Within HSEsol, CaCd₃ in Pm3̄m (on the lattice of CaIn3) is found to have a calculated bandgap energy of 0.0 eV.

Experimentally, CaIn2O4 (orthorhombic, Pnma) has a band gap of 3.88 eV (powder, diffuse reflectance). CaIn2O4 in Fd-3m was studied in DFT (PBEsol), where its calculated bandgap energy equals 2.1 eV.

MgTlAsCl₆ in P312 (on the lattice of MgTlSbCl6) was studied in HSE06 hybrid DFT, where its calculated bandgap energy equals 4.2 eV.

Within GW (G0W0@r2SCAN), BeZnSi₂Sb₃P in P1 is found to have a calculated bandgap energy of 1.3 eV.

Within AM05, SrMoF₆ in P312 is found to have a calculated bandgap energy of 0.0 eV.

Within HSE06 hybrid DFT, WCuAl in P3₁12 is found to have a calculated bandgap energy of 0.0 eV.

Experiment gives unstrained NiP2 (C2/c) an optical gap of 0.73 eV (298 K). Within GAM, monoclinic nickel diphosphide (+3% biaxial strain in the (010) plane) is found to have a calculated bandgap energy of 0.6 eV.

Within HSE06+SOC, GdCuO2 in P63/mmc is found to have a calculated bandgap energy of 3.8 eV.

Within HISS, Pd₃Au in I4/mmm (at 8 GPa) (remark: doubtful: it relaxed to a cell whose proportions differ from the given one's by over 8%) is found to have a calculated bandgap energy of 0.0 eV.

Within DFT (PBEsol), ordered Mg₁.₂₅Cd₀.₇₅C in P4̄3m (remark: doubtful: the gap is so narrow that the bands may be crossed or inverted) is found to have a calculated bandgap energy of 0.1 eV.

Within HSE06 hybrid DFT, ordered Hf₀.₅Zr₀.₅Ag in P4mm is found to have a calculated bandgap energy of 0.0 eV.

cubic calcium ferrate(IV) (on the lattice of SrFeO3) was studied in optB88-vdW, where its calculated bandgap energy equals 0.0 eV.